Simulation summary

compound, symmetry, case, method, remark, result, measured
In1 K1 S2, "Pna21, orthorhombic", -, PET-OMat-S (machine-learned potential), -, volume per atom 30 Å³ per atom, In1 K1 S2 (C2/c): volume 27.91 Å³/atom (diffraction)
Ge1 Se3 Sn3 Te1, "Imma, orthorhombic", "Imma chemical order, 50% hetero-pairs", PET-OMAD-S (machine-learned potential), -, ΘD (elastic) 221.5 K, -
Al2 Cu3 Ti5, "P3m1, trigonal", -, EAM (force field), -, lowest optical-branch frequency at the BZ center (negative for an imaginary mode) 29.80 1/cm, -
Ac1 Cl1 Fe1 O6, "P312, trigonal", -, DFT-HSE06, doubtful: it includes the strain energy of another functional's geometry, formation enthalpy -0.9 eV atom⁻¹, -